Simulation summary

| crystal | space group | system | functional | remark | result | experimental value |
|---|---|---|---|---|---|---|
| chalcopyrite AgAlTe₂ | - | Bi_Ag, 1 in 8 | DFT-HSE06 | - | calculated maximum gap around the Fermi energy 1.096 eV; calculated energy gap between occupied and unoccupied states 1.096 eV | undoped AgAlTe2 (I-42d): band gap 2.35 eV |
| (100) tetragonal CeCo₂Ge₂ surface | I4/mmm, No. 139 | 8.0 Å film | DFT-PBEsol | - | γ_surf 1.68 J/m^2 | - |
| rhombohedral MgZnPbMnO₆ | R3, No. 146 | - | DFT-PBEsol | - | incompressibility 170 GPa | - |
| trigonal Ge₂BiInTe₅ | P3m1, No. 156 | - | optB88-vdW | - | mean density of states in a window of roughly ±0.4 eV centred on EF 0.310 states/eV per atom | - |
| tetragonal NpOI | P4/nmm, No. 129 | - | TM | - | max. atomic spin moment ms 3.906 μ_B | - |
| rhombohedral Hf₃TaSb₄ | R3, No. 146 | - | DFT-r2SCAN | - | mean density of states in a window of roughly ±0.4 eV centred on EF 0.370 states/eV per atom; G_VRH 62.16 GPa; Hill-averaged Young's modulus 160.2 GPa; Poisson's ratio νH in the Hill approximation 0.288; speed of sound (longitudinal, polycrystalline) 4.236 km/s; polycrystalline transverse sound velocity 2.310 km/s | - |
| CsICl6 | R-3m | (11-20) surface, 10.0 Å film | DFT-HSE06 | - | avg. NN distance rNN 2.605 Å; slab thickness between the outermost nuclei 8.745 Å; shortest interatomic distance d_min 2.437 Å | - |
| tetragonal CsKMg₂Sb₂ | P4mm, No. 99 | - | DFT (LDA) | - | conduction-band effective mass 0.12 m_0 | - |
| monoclinic Ir₂Cu₂SO₅ | Cm, No. 8 | - | SevenNet-l3i5 (machine-learned potential) | doubtful: it relaxed to a cell whose proportions differ from the given one's by over 8% | formation energy from the elements -0.49 eV atom⁻¹ | - |
| MgSb₂F₈ | - | neutral V_Sb in a sheet, 33-atom cell | r²SCAN+D3(BJ)-ATM | - | cell spin magnetic moment 1 μ_B; max. atomic spin moment ms 0.495 μ_B | - |
| hexagonal InGa₄Bi | P6/mmm, No. 191 | - | PET-OMat-S (machine-learned potential) | doubtful: it relaxed to a cell whose proportions differ from the given one's by over 8%; without LO-TO splitting | ω_max(Γ) 116 1/cm | - |
| trigonal HfNb₂VN₄ | P3m1, No. 156 | neutral Nᵢ, 32-atom cell | DFT-r2SCAN | - | mean density of states in a window of roughly ±0.4 eV centred on EF 0.320 states/eV per atom | - |
| orthorhombic Nb₁₃W₃ | Amm2, No. 38 | neutral V_Nb (site 6 of 7), 32-atom cell, Nb-rich | PET-OMAD-S (machine-learned potential) | - | formation energy E_f 2.95 eV | - |
| tetra-auricupride (AuCu) | - | Mn_Cu, 1 in 16 | DFT-r2SCAN | - | unit-cell edge length a 2.893 Å; lattice constant c 3.497 Å; average of the 12 shortest interatomic distances from the doping site 2.778 Å; change in average atomic volume 0.792 % | - |
| trigonal ZrCo₂P₂ | P-3m1, No. 164 | - | DFT-PBEsol | - | volume 13.7 Å^3/atom | - |
| ferroelectric LiNbO₃ | R3c, No. 161 | neutral Fᵢ, 40-atom cell | GW (G0W0@HSE06) | - | calculated energy gap between occupied and unoccupied states 3.390 eV | - |
| KCuF3 | Pm-3m | - | DFT-HSE06 | - | mean density of states in a window of roughly ±0.4 eV centred on EF 0.268 states/eV per atom | - |
| MgSc2Co | P4/mmm | (110) surface, 6.6 Å film | DFT-PBEsol | - | magnetization M 0.00 μ_B/atom | - |
| orthorhombic CrMo₃Fe₂ | Amm2, No. 38 | - | DFT-PBEsol | - | mass per unit volume 9.460 g cm⁻³; avg. NN distance rNN 2.524 Å; unit-cell edge length a 3.062 Å; b-axis length 4.143 Å; lattice constant c 12.50 Å; average nearest-neighbor distance around Cr (CN = 8) 2.574 Å | - |
| (110) tetragonal V₃Au₂ surface | I4/mmm, No. 139 | 6.5 Å film | DFT-PBEsol | - | γ_surf 1.96 J/m^2 | - |
| InGaO₃ II | - | Ir_In, 1 in 8 | DFT-r2SCAN | - | unit-cell edge length a 3.312 Å; lattice constant c 11.99 Å; average of the 6 shortest interatomic distances from the doping site 2.082 Å; change in average atomic volume -0.979 % | - |
| tetragonal Ni₆SiS₂ | I4mm, No. 107 | neutral Bᵢ, 36-atom cell, from the pure elements | r²SCAN+rVV10 | doubtful: it includes the strain energy of another functional's geometry | formation energy E_f 0.42 eV | - |
| (10-11) hexagonal HfCu₂ surface | P6/mmm, No. 191 | 6.7 Å film | DFT-PBEsol | - | work function Φ 4.09 eV | - |
| cubic Sc₂AgGa | Fm-3m, No. 225 | Pt_Ga, 1 in 8 | DFT-r2SCAN | - | unit-cell edge length a 6.761 Å; average of the 8 shortest interatomic distances from the doping site 2.858 Å; change in average atomic volume -0.469 % | - |
| (100) monoclinic PdAu₃In₂ surface | C2/m, No. 12 | 17.8 Å film | DFT-HSE06 | - | work function Φ 4.33 eV | - |
| K2BeGeTe4 | I-4 | neutral Te vacancy, 32-atom cell, from the pure elements | r²SCAN+rVV10 | doubtful: it includes the strain energy of another functional's geometry | formation energy E_f 1.29 eV | - |
| CuAl2O4 | Fddd | Ni substituting for Cu, 1 in 4 | DFT-r2SCAN | doubtful: the cells may differ in a second way, such as a distortion that only some of them made, so their differences needn't come from the stated change | energy of substitution -0.47 eV | - |
| rhombohedral RaB₂PbO₆ | R-3, No. 148 | neutral Hᵢ, 40-atom cell | DFT-PBEsol | - | cell spin magnetic moment 1 μ_B | - |
| CoPtZn2 | Fm-3m | (110) surface, 8.3 Å film | HSE03 | doubtful | spin polarization near EF -6.50 % | - |
| spinel CdAl2O4 | Fd-3m | - | DFT-HSE06 | - | speed of sound (longitudinal, polycrystalline) 7.539 km/s; polycrystalline transverse sound velocity 3.801 km/s; Debye temperature from elastic constants 580.2 K | - |
| tetragonal ZrTiNi₂Ge₄ | P4mm, No. 99 | Bi_Ge (site 1 of 3), 1 in 16 | DFT-HSE06 | - | energy of substitution 1.45 eV | - |
| Cs2NaVO4 | P21/m | (010) surface, 6.1 Å film | DFT-HSE06 | - | γ_surf 0.24 J/m^2 | - |